Computed values

compound; symmetry; system; method; atomic volume [Å³/atom]; lab value
BeCu2SiTe4; I-42m; -; r2SCAN; 25; -
MnLiI3; R-3; -; r2SCAN+rVV10; 31; -
Zn15BO16; Cm; -; r2SCANh; 11; -
Ni4Fe5; I4/mmm; -; r2SCAN; 11; -
pyrite-type MgSe2; -; -; r2SCAN+rVV10; 22; -
ordered Mg0.75Zn0.25S; Pmn2_1; without spin polarization; r2SCAN; 22; -
Sc2WC2; C2/c; -; r2SCAN; 14; -
Zr4ScN5; Immm; -; r2SCAN; 12; -
SnPd3La4Sb8; P-42m; without spin polarization; r2SCAN+rVV10; 26; -
TiCaGeO5; C2/c; -; r2SCAN; 12; -
BaThV2O8; I-4m2; -; r2SCAN; 16; -
Ca2MgSi2O7; P-421m; -; r2SCAN+rVV10; 13; volume 12.93 Å³/atom (diffraction)